Calculated properties

Formula; Space group; Case; Functional; Remark; Result; experiment
CaMg₂Bi₂; P-3m1, no. 164; +3% uniaxial strain along [0001]; r2SCAN+D3(BJ); -; volume 30.2 Å³/atom; unstrained CaMg2Bi2 (P-3m1): volume 29.57 Å³/atom (173 K, diffraction)
Zr3Ni5Si8; Pmm2; at 2 GPa; vdW-DF; -; density of states within about 0.4 eV of the Fermi level 0.502 states/eV per atom; -
ordered Cd₀.₅Hg₀.₅Br₂; P-4m2, no. 115; -; r2SCAN+rVV10; -; volume 32.7 Å³/atom; -
InCu₇O₄; C2/m, no. 12; -; r²SCAN; -; electron effective mass 0.21 m_e; -
SrPbSn₂O₆; Amm2, no. 38; -1.5% uniaxial strain along [010]; MACE-MPA-0 (machine-learned potential); -; volume 13.8 Å³/atom; -
Fe₂CoPd; Pmmm, no. 47; -; EAM (force field); -; bulk modulus 155 GPa; -
ordered In₀.₅Al₁.₅O₃; R3, no. 146; -; r²SCAN; -; electron effective mass 0.39 m_e; -
Ti2RuCu; P4/mmm; -; GGA-PBEsol; -; volume 14.1 Å³/atom; -
hexagonal zinc monosulfide; -; +2.25% uniaxial strain along [0001]; r²SCAN; -; volume 19.7 Å³/atom; unstrained ZnS (P63mc): volume 19.81 Å³/atom (diffraction)
MgHgSeTe; P3m1, no. 156; -; PET-MAD-S 1.6 (machine-learned potential); without LO-TO splitting; highest zone-center phonon 283 cm-1; -
MoSnS₄; -; isolated sheet; LDA; -; density of states within about 0.2 eV of the Fermi level 0.414 states/eV per atom; -
ordered CdSe₀.₂₅Te₀.₇₅; P3m1, no. 156; +2% biaxial strain in the (0001) plane, other dimensions held; GGA-PBE; doubtful: the gap is so narrow that the bands may be inverted; electron effective mass 0.04 m_e; -
NbTiGeSi₃; C2, no. 5; -; PET-MAD-S 1.6 (machine-learned potential); -; formation energy -0.48 eV/atom; -
Pb₃Ge₂; R-3m, no. 166; -; LDA; without LO-TO splitting; highest zone-center phonon 117 cm-1; -
ordered Ge₀.₈₇₅Si₀.₁₂₅; P3m1, no. 156; -0.5% biaxial strain in the (0001) plane; Tersoff (force field); -; volume 22.1 Å³/atom; -
BaNi₃Tl₆; Cmcm, no. 63; -; GGA-PBE; -; formation energy -0.01 eV/atom; -
VMnAs; P4/nmm; +0.75% biaxial strain in the (100) plane; PET-OMat-S (machine-learned potential); -; volume 14.3 Å³/atom; unstrained VMnAs (P4/nmm): volume 14.97 Å³/atom (diffraction)
Ca₂Pd₂Ge; Fdd2, no. 43; -; GGA-PBEsol; -; volume 21.0 Å³/atom; -
HfSSe; -; sheet, +0.8% uniaxial strain along a shortest lattice vector; SCAN; -; electron affinity 5.03 eV; -
CoAuIn₄; R-3m, no. 166; +2.4% biaxial strain in the (10-10) plane, other dimensions held; CHGNet 0.3.0 (machine-learned potential); -; "energy relative to the unstrained cell 9.140 meV/atom; mean in-plane stress, positive in tension 2.584 GPa"; -
germanium(IV) oxide (GeO₂); P4₁2₁2, no. 92; -; PET-MAD-S 1.6 (machine-learned potential); -; "shear modulus (Hill average) 24.74 GPa; Young's modulus (Hill average) 51.63 GPa; elastic constant C11 44.71 GPa; elastic constant C12 0.88 GPa; elastic constant C13 8.99 GPa; elastic constant C33 42.89 GPa"; "GeO2 (amorphous): Young's modulus 43.1 GPa; GeO2 (amorphous, vitreous): shear modulus 18.1 GPa (298 K)"
scandium monotelluride (ScTe); Fm-3m, no. 225; -; LDA+SOC; without LO-TO splitting; highest zone-center phonon 220 cm-1; -
CaSnO3; R-3; at 3 GPa; GGA-PBEsol; -; electron effective mass 0.37 m_e; -
HfIr₂NiSi₄; Pm, no. 6; -1.6% biaxial strain in the (010) plane; GGA-PBE; -; "longest distance from Hf to its first shell of neighbours 3.220 Å; strain normal to the (010) plane 1.625 %"; -
ordered W₀.₅Mo₀.₅S₂; -; isolated sheet, +2.25% biaxial strain in its plane; PET-OMAD-S (machine-learned potential); -; "energy relative to the unstrained cell 15.20 meV/atom; mean in-plane stress, positive in tension 3.620 N/m"; -
Mn₂AlSb; P2₁, no. 4; -; PET-OMat-S (machine-learned potential); -; bulk modulus 109 GPa; -
K3Ni2F9; P63/mmc; -; PBE+U; -; magnetic moment 0.43 μB/atom; -
cubic barium zirconium oxide; -; +2.4% biaxial strain in the (110) plane, other dimensions held; PW91; -; theoretical smallest direct gap 3.195 eV; unstrained BaZrO3 (cubic perovskite, Pm-3m): smallest direct gap 4.86 eV (UV-visible transmittance)
TlIn₂; P6/mmm, no. 191; on the lattice of TlBi2; revPBE; -; theoretical band gap 0.00 eV; -
cadmium monosulfide (CdS); P6₃mc, no. 186; on the lattice of HgS; GGA-PBE; -; "elastic constant C33 79.17 GPa; elastic constant C44 15.52 GPa; Poisson's ratio (Hill average) 0.326; longitudinal speed of sound in a polycrystal 3.956 km/s; transverse speed of sound in a polycrystal 2.011 km/s; elastic Debye temperature 223.5 K"; "unstrained CdS (P63mc): C33 93.7 GPa (300 K), longitudinal speed of sound 4.5 km/s (300 K); unstrained CdS (hexagonal, P63mc): Poisson's ratio 0.38 (293 K, polycrystal average from single-crystal data), Debye temperature 215 K; unstrained CdS (hexagonal, class 6mm, P63mc): transverse speed of sound 1800 m/s (piezoelectrically stiffened shear mode v4D); unstrained CdS (wurtzite, P63mc): C44 14.8 GPa"
titanium(IV) oxide(B); -; -; GGA-PBEsol; -; hole mass (harmonic mean over directions) 3.785 m_e; TiO2 (anatase, I41/amd): hole mass 0.8 m_e (298 K)
ordered GaAs₀.₆Sb₀.₄; Cm, no. 8; -3.6% biaxial strain in the (001) plane; PBE0; doubtful: the step to a band edge, which was taken from another method's bands, may not hold here; theoretical smallest direct gap 1.660 eV; "GaAs0.6Sb0.4 (alloy, F-43m): band gap 0.95 eV (298 K, E0 transition; flash-evaporated films and bulk samples, optical measurement)"